Computed values

rhombohedral MgCo2BiO6 (magnesium cobalt bismuth oxide) (R3), pressure: 12 GPa | r2SCAN | lattice parameter a 5.115 Å | unit cell dimension c 12.58 Å | density ρ 7.815 g/cc | avg. NN distance rNN 1.917 Å | shortest bond length from Bi to its first coordination sphere 2.167 Å | largest Bi–ligand distance in the first coordination shell 2.331 Å
orthorhombic Ba2ZnS3 (barium zinc sulfide) (Pnma), +0.8% isotropic strain within the (001) plane | HSE06 | lattice parameter a 12.16 Å | b 4.253 Å | unit cell dimension c 12.60 Å | density ρ 4.446 g/cc | avg. NN distance rNN 2.636 Å | shortest bond length from S to its first coordination sphere 2.319 Å [experiment: Ba2ZnS3 (Pnma): a = 12.05, b = 4.21, c = 12.65 Å (diffraction, on the paper's own axes); unstrained Ba2ZnS3 (orthorhombic, Pnma): density = 4.5 g/cm³ (experimental)]
Hf3PtS4Te4 (P2/m), +1% biaxial strain in the (100) plane | r2SCAN+D3(BJ) | lattice parameter a 6.603 Å | b 3.785 Å | unit cell dimension c 12.89 Å | density ρ 7.063 g/cc | avg. NN distance rNN 2.626 Å | shortest bond length from Te to its first coordination sphere 2.851 Å
Ni2Ag2In5Bi (P3m1), at 2 GPa | r2SCAN | lattice parameter a 4.516 Å | unit cell dimension c 11.66 Å | density ρ 8.996 g/cc | avg. NN distance rNN 2.746 Å | shortest bond length from In to its first coordination sphere 2.632 Å | largest In–ligand distance in the first coordination shell 3.459 Å
monoclinic Mn2Co2Al7 intermetallic (C2/m) | r2SCAN | lattice parameter a 6.221 Å | b 7.709 Å | unit cell dimension c 6.428 Å | density ρ 4.626 g/cc | avg. NN distance rNN 2.438 Å | angle between the a and c axes of the conventional cell 104.0 degrees
rhombohedral InScZnO4 (indium scandium zinc oxide) (R3m), -2% isotropic strain within the (0001) plane | r2SCAN | lattice parameter a 3.344 Å | unit cell dimension c 26.88 Å | density ρ 5.536 g/cc | avg. NN distance rNN 2.019 Å | shortest bond length from Zn to its first coordination sphere 1.969 Å | largest Zn–ligand distance in the first coordination shell 2.018 Å
monoclinic Ba4PtAu intermetallic (C2/m) | r2SCAN | lattice parameter a 17.26 Å | b 4.651 Å | unit cell dimension c 8.123 Å | density ρ 5.405 g/cc | avg. NN distance rNN 3.152 Å | angle between the a and c axes of the conventional cell 117.5 degrees
cubic CdPo (cadmium polonide) (F-43m) | r2SCAN | lattice parameter a 6.752 Å | density ρ 6.934 g/cc | avg. NN distance rNN 2.924 Å [experiment: a = 6.665 Å, density = 7.2 g/cm³ (sphalerite)]